Calculated properties

At the DFT-PBEsol level, Zr4Au3In (#123) shows an average volume per atom of 19.4 Å³ per atom. According to r²SCAN+D3(BJ), ordered GaTe0.125Se0.875 (#156) ([11-20] axis strained uniaxially by +0.75%) (remark: without LO-TO splitting) has a highest Γ-point phonon frequency of 306 cm^-1. At the DFT-r2SCAN level, MgMo2O4 (#227) (P = 12 GPa) shows a lowest ω_opt(Γ) (< 0 if imaginary) of -544.0 cm^-1. According to DFT-PBEsol, EuPdGe3 (#107) (at the lattice parameters of EuNiGe3) has a lowest ω_opt(Γ) (< 0 if imaginary) of 91.54 cm^-1. At the DFT-r2SCAN level, MgZnHgO3 (P2/m) shows a formation energy from the elements of -1.62 eV/atom. According to DFT-r2SCAN, stannite-type CZGeS ([001] axis strained uniaxially by +2.4%) (remark: without LO-TO splitting) has a highest Γ-point phonon frequency of 371 cm^-1. According to DFT-r2SCAN, ordered Si0.25Ge0.75 (#160) ((0001) biaxial strain, ε = +3%) has a lowest ω_opt(Γ) (< 0 if imaginary) of 58.54 cm^-1. According to DFT-HSE06, CaMgLuWO6 (#8) has a DOS near E_F (about ±0.2 eV) of 0.236 states/eV per atom. At the DFT-r2SCAN level, PtAu5 (#12) (P = 12 GPa) shows an average volume per atom of 16.1 Å³ per atom. According to DD-RSH-CAM, Fr2AsOCl5 (#107) has a calculated bandgap of 4.46 eV. When unstrained CdCN2 (R-3m) is measured, the volume is 13.10 Å³/atom (diffraction). According to SevenNet-l3i5+D3(BJ) (machine-learned potential), cadmium carbodiimide (#166) ((11-20) biaxial strain, ε = -0.8%) has an average volume per atom of 13.3 Å³ per atom. At the DFT-HSE06 level, MgYNO (#26) shows a formation energy from the elements of -2.15 eV/atom. In the lab, Zr2Si (I4/mcm) shows a volume of 19.39 Å³/atom (diffraction). According to mBEEF, dizirconium silicide (#140) has an average volume per atom of 19.2 Å³ per atom. At the r²SCAN+rVV10 level, iron metagermanate (#51) (at the lattice parameters of CuGeO3) (remark: doubtful: two programs disagree under rVV10) shows a DOS near E_F (about ±0.2 eV) of 0.116 states/eV per atom. At the HISS level, chalcopyrite BeGeAs2 shows a maximum phonon frequency at Γ (simulation cell) of 563.4 cm^-1. According to MS1, Nb3Ge5As (#5) has a formation energy from the elements of -0.43 eV/atom. At the r²SCAN+D3(BJ) level, ordered Sr0.5Ca0.5I0.75Br1.25 (#8) shows a crystallographic density D_x of 3.713 g/cm^3, a mean nearest-neighbor separation of 2.987 angstrom, a cell parameter a of 13.41 angstrom, a b lattice parameter of 8.982 angstrom, a cell parameter along the c axis of 9.817 angstrom and a cell angle beta (conventional cell) of 128.4 deg. At the r²SCAN+rVV10 level, CuSc2O (R3m) (-1.5% biaxial strain in the (0001) plane) shows an average volume per atom of 14.1 Å³ per atom. At the DFT-PBEsol level, VPtSi (#194) shows a calculated bandgap of 0.00 eV. At the PET-MAD-S 1.6 (machine-learned potential) level, zinc blende magnesium selenide (#216) (shear strain of +1.2% between the [001] and [110] directions) shows an E(ε) − E(0) of 0.358 meV atom⁻¹ and a shear stress τ of 0.334 GPa. According to DFT-r2SCAN, MgAg2SnS4 (#111) ((001) biaxial strain, ε = -3%) has a lowest ω_opt(Γ) (< 0 if imaginary) of 33.73 cm^-1. At the sX-LDA level, SnHfSiGeO7 (#1) ([001] axis strained uniaxially by -3.6%) shows a calculated direct band gap of 3.857 eV. At the SevenNet-l3i5 (machine-learned potential) level, ordered HfPtZn0.5Hg0.5 (#12) ((001) biaxial strain, ε = +0.8%) shows a lowest ω_opt(Γ) (< 0 if imaginary) of 38.78 cm^-1. According to PET-OMat-S (machine-learned potential), CaScZn4 (F-43m) has a G_VRH of 28.98 GPa, a Young's modulus E in the Hill approximation of 75.00 GPa, an elastic stiffness coefficient c11 of 91.53 GPa, an elastic stiffness coefficient c12 of 45.16 GPa, an elastic stiffness coefficient c44 of 33.65 GPa and a ν (Hill average) of 0.294. At the optB88-vdW level, In2GaN3 (#164) ((0001) biaxial strain, ε = -1%) shows a calculated bandgap of 0.48 eV. According to optB86b-vdW, AuSn2Bi (#12) has a DOS near E_F (about ±0.4 eV) of 0.520 states/eV per atom. According to MACE-MPA-0 (machine-learned potential), Cu2CdSnSTe3 (#8) has a G_VRH of 15.55 GPa, a Young's modulus E in the Hill approximation of 41.70 GPa, a ν (Hill average) of 0.341, an aggregate compressional wave velocity V_P of 3.390 km/s, a transverse sound velocity v_t of the polycrystalline aggregate of 1.665 km/s and a Θ_D (elastic) of 182.0 K. According to vdW-DF2, Ca2SrI6 (#189) (remark: without LO-TO splitting) has a highest Γ-point phonon frequency of 139 cm^-1. According to TASK, Na2InSbI6 (R3) has a m_h* (harmonic average over directions) of 0.369 m₀. At the DD-PBE0 level, AlB4N5 (R3m) (+1% biaxial strain in the (0001) plane) shows a calculated bandgap of 4.77 eV. At the PET-OMat-S (machine-learned potential) level, LuZr3 (P-6m2) shows a G_VRH of 41.48 GPa, a Young's modulus E in the Hill approximation of 105.1 GPa, an elastic stiffness coefficient c11 of 132.3 GPa, an elastic stiffness coefficient c12 of 48.64 GPa, an elastic stiffness coefficient c13 of 41.71 GPa and an elastic stiffness coefficient c33 of 147.2 GPa. According to DFT (LDA), niobium monohydride (#66) has an average volume per atom of 9.9 Å³ per atom.